Computed values

Calculations on Sc4IrCu3 (I4/mmm) (I4/mmm order with 50% unlike pairs) with HSE06 yield a calculated band-gap energy of 0.0 eV.
Calculations on ZnSiO3 (Cmcm, orthorhombic) with HSE06 yield a calculated band-gap energy of 4.9 eV.
With LDA, we obtain for InAu6Ba2 (Fm-3m, cubic) (remark: doubtful) a N(E) within ~0.2 eV of EF of 0.269 states/eV per atom.
With MACE-MPA-0 (machine-learned potential), we obtain for AlB2 (P6/mmm, hexagonal) an incompressibility of 246 GPa. As measured, it has a bulk modulus of 170 GPa.
Calculations on ordered Bi2Te1.5S1.5 (Cm, monoclinic) with HSE06+D3(BJ) yield a calculated band-gap energy of 1.2 eV. As measured, Bi2Te1.5S1.5 (alloy, R-3m) has a band gap of 0.2 eV (ARPES at 10-80 K).
Calculations on hcp Fe (P63/mmc) (+3.6% shear strain between [11-20] and [1-100]) with HSE06 yield a calculated band-gap energy of 0.0 eV. When unstrained Fe (phase not stated) is measured, the band gap is 0 eV (a metal, no gap).
Calculations on Ba3Ge2Si2 (Immm, orthorhombic) (pressurized to 1.5 GPa) with r2SCAN yield an average volume per atom of 28 Å³/atom.
With optB88-vdW, we obtain for post-perovskite MgGeO3 (Cmcm) (+1% biaxial strain in the (001) plane) an average electron effective mass of 0.28 m0.
Calculations on Pt9Cr2Ti (P4/mmm, tetragonal) with optPBE-vdW yield a N(E) within ~0.4 eV of EF of 0.898 states/eV per atom, a spin polarisation in the vicinity of the Fermi level of 50.17 % and a largest local spin magnetic moment μ_spin of 2.854 Bohr magnetons.
With PBEsol, we obtain for Al2NiPtCo4 (Cmmm, orthorhombic) a N(E) within ~0.2 eV of EF of 1.087 states/eV per atom, a spin polarisation in the vicinity of the Fermi level of -59.25 % and a largest local spin magnetic moment μ_spin of 1.229 Bohr magnetons.
Calculations on Hf2NbFe4Ge4 (Immm) (no spin) with LDA yield a calculated band-gap energy of 0.0 eV.
Calculations on CdCN2 (R-3m, rhombohedral) ((0001) plane strained biaxially by -2.4%, remaining dimensions unchanged) with vdW-DF-cx (remark: doubtful) yield a mh* (harmonic average over directions) of 0.790 m0.
Calculations on SnPb3Te4 (C2/m, monoclinic) ((001)-plane biaxial strain: -1%) with HSE06 yield a calculated band-gap energy of 0.7 eV.
With PET-OMat-S (machine-learned potential), we obtain for Ga2ZnCuY (I4mm, tetragonal) a lowest zone-center optical phonon frequency (negative if imaginary) of 77.30 1/cm.
Calculations on gamma′-Co3Ta (+1.5% [111] uniaxial strain) with rMS-RPBEl yield a N(E) within ~0.2 eV of EF of 0.665 states/eV per atom, an average electron speed at the Fermi level of 2.994 10⁵ m/s, a strain energy of 3.631 meV/atom and a uniaxial tensile stress (negative in compression) of 6.749 GPa.
With HSE06, we obtain for AgYSi (P63/mmc, hexagonal) an average volume per atom of 21 Å³/atom.
With GW (G₀W₀@r2SCAN), we obtain for Zn2CdMg3S6 (Cm, monoclinic) a calculated minimum vertical band gap of 4.051 eV.
With PBEsol, we obtain for In2Ga2SeTe3 (Fmm2) an average volume per atom of 27 Å³/atom.
With BLYP, we obtain for Sn2CuPd9 (P4/mmm, tetragonal) a N(E) within ~0.4 eV of EF of 0.764 states/eV per atom.
Calculations on Si3GeO8 (Immm) with PBEsol yield an average volume per atom of 8 Å³/atom.
Calculations on RuYbO3 (Pnma, orthorhombic) with r2SCAN+rVV10 (remark: doubtful: it includes the strain energy of another functional's geometry) yield a ΔEf of -2.3 eV per atom.
Calculations on TiPo (P63/mmc) with PBEsol yield an average electron speed at the Fermi level of 1.316 10⁵ m/s.
Calculations on Pb2OSe (P4/nmm, tetragonal) with BEEF-vdW yield a ΔEf of -0.7 eV per atom.
With PBEsol, we obtain for Al2CoCu2 (I4/mmm) a net magnetization of 0.1 μB per atom.
With PBEsol, we obtain for BeMg3S4 (I-42m) an average electron effective mass of 0.44 m0.
With SevenNet-0 (machine-learned potential), we obtain for MgSb2O6 (P-421m, tetragonal) (in the MgBi2O6 lattice) a C44 of 43.86 GPa, a Poisson's ratio νH in the Hill approximation of 0.188, a vL (polycrystal) of 5.215 km s⁻¹, a transverse sound velocity vt of the polycrystalline aggregate of 3.232 km s⁻¹ and a Debye temperature ΘD from the average sound velocity of 442.9 K.
Calculations on Mn3ZnC2 (P63/mmc) (spins ferromagnetic) with HSE06 (remark: doubtful) yield an average volume per atom of 11 Å³/atom.
Calculations on ordered Cs0.5Rb0.5CaBi (P4mm, tetragonal) with PET-MAD-S 1.6 (machine-learned potential) yield a C44 of 7.03 GPa, a Poisson's ratio νH in the Hill approximation of 0.225, a vL (polycrystal) of 2.564 km s⁻¹, a transverse sound velocity vt of the polycrystalline aggregate of 1.527 km s⁻¹ and a Debye temperature ΘD from the average sound velocity of 142.3 K.
With HSE06, we obtain for Mo2Ag2CuAl3 (P4mm) a C33 of 211.3 GPa, a C44 of 65.75 GPa and a Poisson's ratio νH in the Hill approximation of 0.313.
Calculations on Sr2AsI (R-3m, rhombohedral) with r2SCAN yield a C13 of 16.63 GPa, a C33 of 44.10 GPa, a C44 of 17.26 GPa, a Poisson's ratio νH in the Hill approximation of 0.238, a vL (polycrystal) of 3.522 km s⁻¹ and a transverse sound velocity vt of the polycrystalline aggregate of 2.066 km s⁻¹.
Calculations on Al2In5P5As2 (Imm2, orthorhombic) with r2SCAN yield a mass per unit volume of 4.461 g/cc, a mean distance to the closest neighbouring atom of 2.502 angstrom, a lattice parameter a of 4.118 angstrom, a cell length b of 4.127 angstrom, a unit-cell parameter c of 40.86 angstrom and an average distance from the Al site to its 4 nearest neighbors of 2.425 angstrom.
With PBEsol, we obtain for TiRu4Ta3 (I4/mmm, tetragonal) a lowest zone-center optical phonon frequency (negative if imaginary) of 101.6 1/cm.